Simulation summary

Crystal, Symmetry, System, Theory, Remark, Result, experimental value
Sc4SbTe4, "I4/m, tetragonal", at the lattice parameters of Sc4AsTe4, MVS, -, mean density of states in a window of roughly ±0.2 eV centred on E_F 0.326 states/eV per atom, -
Ni4AuIn, "C2/m, monoclinic", external pressure of 2.5 GPa, r²SCAN, -, mean density of states in a window of roughly ±0.2 eV centred on E_F 1.163 states/eV per atom, -
bcc Fe, -, -, PBEsol, -, magnetization M 2.14 μB per atom, saturation moment per atom = 2.22 μB (magnetization)
CuCo2GaTe4, "I-42m, tetragonal", -, MACE-MPA-0 (machine-learned potential), not the ground state, E_f -0.06 eV atom⁻¹, -
MnH12TeO9, R3, at 3 GPa, PBEsol, -, electron effective mass m* 1.54 m_e, -
SeO2, "P1, triclinic", -, HSE06+D3(BJ), -, theoretical energy gap 4.73 eV, -
Gd2Pd6In, "P-3m1, trigonal", "+1.5% [0001] uniaxial strain, lateral dimensions fixed", PBEsol, -, magnetization M 1.57 μB per atom, -
Cs4RbAuO2Se, "P4/mmm, tetragonal", -, PBEsol, -, atomic volume 35.4 Å^3/atom, -